DFT results

With PBE+D3(BJ), we obtain for SnZnO2 [P4mm] (at p = 1 GPa) a change in cell volume of -4.103 %.

Calculations on TiBaO2S [P4/mmm] (at p = 2.5 GPa) with PBE+U yield a V/N of 16.5 Å^3/atom.

Calculations on orthorhombic SiSe2 with r²SCAN+D3(BJ) yield an average electron effective mass of 0.67 mₑ.

Calculations on Cd2SeTe [R3m] with HSE06@PBE yield a calculated smallest direct gap of 0.849 eV.

With DFT-PBEsol, we obtain for In2TeS [Fmmm] a longest Te bond length in the first coordination shell of 2.806 Å.

Calculations on scheelite-type AgTcO4 [I41/a] (+3% uniaxial strain along [001]) with r²SCAN+SOC yield an average electron effective mass of 1.33 mₑ.

With DFT-PBE, we obtain for HfMnO3 [R-3] a magnetic moment per atom of 0.00 μB per atom.

Calculations on AlN [Fm-3m] (at p = 10 GPa) with DFT-PBEsol yield an incompressibility of 304 GPa. Measurements on AlN (Fm-3m) at ambient pressure find a bulk modulus of 295 GPa (powder, diamond anvil cell equation of state).

Calculations on SnMn3O [R-3m] (in the Mn3SnC lattice) with DFT (LDA) yield a density of states within about 0.4 eV of the Fermi energy of 1.159 states/eV per atom and a maximum site-projected spin moment of 1.970 Bohr magnetons.

With DFT-PBE, we obtain for Li2Fe2PAs [P4mm] (spins ferromagnetic) a lattice parameter a of 3.738 Å, a c-axis length of 5.992 Å, a D_calc of 4.590 g/cm3 and a mean nearest-neighbour distance of 2.382 Å.

With GFN1-xTB (tight binding), we obtain for B5P3AsSb [R3m] a GH of 119.3 GPa, a Young's modulus (Voigt–Reuss–Hill average) of 284.5 GPa, a ν (Hill average) of 0.192, an empirically estimated Vickers hardness of 18.02 GPa, a longitudinal wave velocity of the polycrystalline aggregate of 8.465 km/s and a shear sound speed (polycrystalline) of 5.225 km/s.

Calculations on TiCoRuSi6 [I4mm] with PET-OMat-S (machine-learned potential) yield a V/N of 14.8 Å^3/atom.

Calculations on Ni3PtGe4 [R3] with DFT-r2SCAN (remark: doubtful: it includes the strain energy of another functional's geometry) yield an E_f of -0.10 eV/atom.

Calculations on AlInSb2 [R3m] with PET-OMAD-S+D3(BJ) (machine-learned potential) yield an E_f of 0.00 eV/atom.

Calculations on CdPbS2 [P-6m2] with r²SCAN+rVV10 yield a V/N of 31.2 Å^3/atom.

Calculations on Ta2Pt3Se8 [Pbam] (biaxial ε∥ = -3%, (001) plane) with DFT-PBEsol yield a lattice parameter a of 10.53 Å, a b-axis lattice constant of 14.58 Å, a c-axis length of 3.587 Å, a D_calc of 9.527 g/cm3, a mean nearest-neighbour distance of 2.468 Å and a shortest Pt–neighbor distance in the first coordination shell of 2.408 Å.